First-principles data

Na2YGaS4 [I-4] was studied in DFT (PBEsol) (remark: doubtful: it relaxed to a cell whose proportions differ from the given one's by over 8%), where its volume equals 25.4 Å³/atom.

Within DFT (PBEsol), Sc2SbSe [P4/mmm] is found to have a volume of 22.3 Å³/atom.

Within DFT (r2SCAN), Cs2GeClBr5 [I4mm] is found to have a volume of 34.6 Å³/atom.

PbRuTeO6 [P312] (+2% biaxial strain in the (0001) plane) was studied in SOGGA, where its volume equals 14.3 Å³/atom.

Within r2SCAN+rVV10, Al2GaNiCu2Ti3 [Amm2, No. 38] is found to have a volume of 14.1 Å³/atom.

cubic antiperovskite AuCa3N (+2.4% [001] uniaxial strain) was studied in MS-PBEl, where its volume equals 23.5 Å³/atom. In the lab, unstrained AuCa3N (Pm-3m) shows a volume of 22.42 Å³/atom (diffraction).

Within DFT (r2SCAN), IrB [P63/mmc] is found to have a volume of 10.5 Å³/atom.

RuMo2W3 [P4/mmm, No. 123] was studied in DFT (PBEsol), where its volume equals 15.2 Å³/atom.

ordered Mg0.5Hg0.5S0.25Se0.75 [P3m1, No. 156] was studied in DFT (r2SCAN), where its volume equals 27.0 Å³/atom.

Within DFT (r2SCAN), MnCuCaGe2 [I-4m2, No. 119] is found to have a volume of 18.2 Å³/atom.

Within hybrid DFT (HSE06), CuAgHgGeSe3Te [P1] is found to have a volume of 26.3 Å³/atom.

AgCaSeCl [R-3m, No. 166] was studied in r2SCAN+D3(BJ), where its volume equals 24.2 Å³/atom.

scandium niobate [I4_1/amd, No. 141] was studied in hybrid DFT (HSE06), where its volume equals 13.0 Å³/atom.

Within DFT (r2SCAN), PtGe [R-3m] is found to have a volume of 17.6 Å³/atom. As measured, PtGe (Pnma) has a volume of 16.14 Å³/atom (diffraction).

HgAg2Br2I2 [P1, No. 1] ((010) plane strained biaxially by -0.75%) was studied in DFT (PBEsol), where its volume equals 33.1 Å³/atom.

Within optPBE-vdW, LiNbO3-type magnesium titanate ((10-10) plane strained biaxially by +2%) is found to have a volume of 10.8 Å³/atom. In the lab, unstrained MgTiO3 (R-3) shows a volume of 10.25 Å³/atom (diffraction).

Al2GaNP2 [P3m1, No. 156] ((0001) plane strained biaxially by -1%) was studied in DFT (PBEsol), where its volume equals 16.6 Å³/atom.

Within DFT (PBEsol), Sn2GeSi2 [R-3m] (-0.8% biaxial strain in the (0001) plane) is found to have a volume of 25.6 Å³/atom.

Mg2Co3Ga [R-3m] (+2% biaxial strain in the (0001) plane) was studied in r2SCAN+rVV10, where its volume equals 14.2 Å³/atom.

Within DFT (PBEsol), Fe3WSi2 [P4/mmm, No. 123] (+0.75% [100] uniaxial strain) is found to have a volume of 11.1 Å³/atom.

Within DFT-LDA, Ti2Rh [I4/mmm] is found to have a volume of 14.4 Å³/atom.

AuAgO2 [Pmmm, No. 47] was studied in rMS-RPBEl, where its volume equals 15.8 Å³/atom.

Ga2Si2O7 [C2/m, No. 12] was studied in rev-vdW-DF2, where its volume equals 10.6 Å³/atom.

Within mBEEF, ordered In0.5Al0.5P0.75As0.25 [P-4m2, No. 115] is found to have a volume of 23.5 Å³/atom.

Within DFT (r2SCAN), CsNaOsO4 [I-4] (-1.5% biaxial strain in the (100) plane) is found to have a volume of 22.9 Å³/atom.

zirconium germanate [I4_1/a, No. 88] was studied in DFT-LDA, where its volume equals 10.1 Å³/atom. Experiment gives ZrGeO4 (I41/a) a volume of 10.41 Å³/atom (diffraction).

Within DFT (PBEsol), Tl2GeS [I-42d, No. 122] is found to have a volume of 29.8 Å³/atom.

Cu2LaMg [Fm-3m, No. 225] ((111) plane strained biaxially by +1.2%) was studied in optB88-vdW, where its volume equals 19.8 Å³/atom.

Within PET-OMat-S (machine-learned potential), Ce3Li2NaS6 [C2/m, No. 12] is found to have a volume of 23.2 Å³/atom.

4H-zinc sulfide (under an applied pressure of 2.5 GPa) was studied in hybrid DFT (HSE06) (remark: doubtful: the cell may not be fully relaxed), where its volume equals 19.3 Å³/atom. In the lab, ZnS (4-layer polytype, P63mc) at ambient pressure shows a volume of 19.81 Å³/atom (diffraction).

Within DFT-LDA, AlRbSe2 [I4/mcm, No. 140] is found to have a volume of 25.9 Å³/atom.

Bi3Al2Ga [Pmn2_1, No. 31] was studied in PET-OMat-S (machine-learned potential), where its volume equals 33.7 Å³/atom.